## (100)-oriented MgCoO₂ surface [No. 31], film 4.9 angstroms in thickness
PET-OMat-S (machine-learned potential) results
remark: not the ground state
surface energy: 1.1 J/m2

## SnGe2SeTe2 [P3m1], (11-20) surface, 8.4 Å film
HSE06@PBE results
calculated band gap: 1.1 eV

## (001)-oriented Al₄GeO₈ surface [No. 12], film 7.6 angstroms in thickness
DFT (LDA) results
calculated band gap: 1.9 eV

## ZnCd₂Mn₃Te₆ [No. 149]
SevenNet-l3i5 (machine-learned potential) results
remark: not the ground state
bulk modulus: 46 GPa

## Ga₂AlInSb₄ [No. 6]
DFT (LDA) results
energy of mixing from GaAlSb2 and GaInSb2 in the R3m structure: 2.338 meV/atom

## CuAu [C2/m], (010) surface, 9.6 Å film
DFT-PBE results
mean distance to the nearest neighbour: 2.670 Å
distance between the film's outermost nuclei: 8.125 Å
shortest distance between two atoms: 2.578 Å

## Cd2ZnS3 [I-4m2]
HSEsol results
calculated smallest direct gap: 2.196 eV

## NbTiO₄ [No. 65]
DFT-PBEsol results
lattice constant a: 6.621 Å
lattice constant b: 6.757 Å
lattice constant c: 2.955 Å
density: 5.145 g/cm³
mean distance to the nearest neighbour: 1.982 Å
mean distance from Nb to its 6 nearest neighbours: 2.021 Å

## zirconium mononitride [No. 194]
optB86b-vdW results
density of states within about 0.4 eV of the Fermi level: 0.282 states/eV per atom

## (001)-oriented CsGaS₂-mC16 surface, film 5.5 angstroms in thickness
DFT-PBE results
surface energy: 0.3 J/m2

## HfTiSi4 [C2/m], (001) surface, 19.2 Å film
DFT-PBEsol results
density of states within about 0.2 eV of the Fermi level: 0.283 states/eV per atom

## Ge₄N₄OS [No. 8], Geᵢ× defect, 30-site supercell
DFT (LDA) results
largest shift of a host atom: 0.638 Å

## BiSbSe₃ [No. 160], V_Sb× defect, 35-atom supercell, elemental reference states
DFT (LDA) results
remark: doubtful: it includes the strain energy of another functional's geometry
defect formation energy: 2.4 eV

## (112̄0)-oriented Li₄Mg₂AuGa surface [No. 160], film 6.9 angstroms in thickness
WC results
work function: 3.3 eV

## NbMo₂WS₃Se₅ [No. 6]
PBE+D3(BJ) results
volume: 19 Å³/atom

## beta1-Cu₃Al
DFT-PBE results
energy of formation: -0.2 eV/atom
measured: Cu3Al (phase not stated): formation enthalpy -16.8 kcal/mol (298 K)

## (110)-oriented ZrPtSi surface [No. 216], film 10.7 angstroms in thickness
SCAN results
remark: doubtful: it includes the strain energy of another functional's geometry
surface energy: 2.2 J/m2

## (100)-oriented K₂Au₃ surface [No. 71], film 4.8 angstroms in thickness
DFT-PBEsol results
work function: 3.5 eV

## hafnium disulphide, ultrathin sheet
DFT-PBE results
electron affinity: 5.0 eV

## titania, thin (100)-oriented layer, approximately 14 Å thick, with S on the outermost O sites
DFT-PBEsol results
work function: 6.1 eV

## AlGa₅As₂Sb₄ [No. 21]
PET-OMat-S (machine-learned potential) results
longitudinal speed of sound in a polycrystal: 4.236 km/s
transverse speed of sound in a polycrystal: 2.492 km/s
elastic Debye temperature: 270.9 K

## Zr2AlN [P63/mmc], Ga substituting for Al, 1 in 8
DFT (LDA) results
remark: doubtful: it includes the strain energy of another functional's geometry
substitution energy: -0.3 eV

## (110)-oriented zincblende SiGe surface, 5.9-Å-thick slab passivated with hydrogen
PET-OMAD-S (machine-learned potential) results
surface energy relative to the bulk and H2 molecules: 0.223 J/m²

## 3R-Nb₂CS₂, Cl_S defect, site fraction 1/14
r²SCAN+rVV10 results
remark: doubtful: it includes the strain energy of another functional's geometry
substitution energy: -0.6 eV

## sphalerite-type zinc telluride
CHGNet 0.3.0 (machine-learned potential) results
volume: 30 Å³/atom
measured: volume 28.22 Å³/atom (diffraction)

## Ga₄TeSe₃ [No. 156], As_Se defect (site 2 of 3), dopant: As, 8.33%
PBE+D3(BJ) results
remark: doubtful
lattice constant c: 15.95 Å

## tin(II) selenide [No. 139], Al_Sn defect, biaxial ε∥ = +0.75% on (001), 25% Al
rev-vdW-DF2 results
calculated gap between filled and empty levels: 0.000 eV

## 1T-SnSSe, ultrathin sheet, 1-layer slab
DFT (LDA) results
calculated band gap: 0.8 eV
measured: SnSSe (alloy, P-3m1): band gap 1.59 eV (nanostructure, diffuse reflectance)

## MoP [P63/mmc], (10-10) surface, 5.5 Å film
DFT-PBEsol results
density of states within about 0.2 eV of the Fermi level: 0.686 states/eV per atom

## HfTiO4 [I41/a]
DFT-PBEsol results
remark: doubtful: the cell and its end members may not have kept one structure
energy of mixing from HfO2 and TiO2 in the P42/nmc structure: -59.24 meV/atom

## Ta₃W₃N₄ [No. 99], O_N defect (site 4 of 4), dopant: O, 25%
DFT-r2SCAN results
lattice constant a: 3.038 Å
lattice constant c: 12.74 Å
mean distance from the doped site to its 6 nearest neighbours: 2.241 Å
change in volume per atom: 0.571 %

## (100)-oriented magnesium metasilicate surface [No. 12], film 20.8 angstroms in thickness
DFT-PBE results
electron affinity: 3.3 eV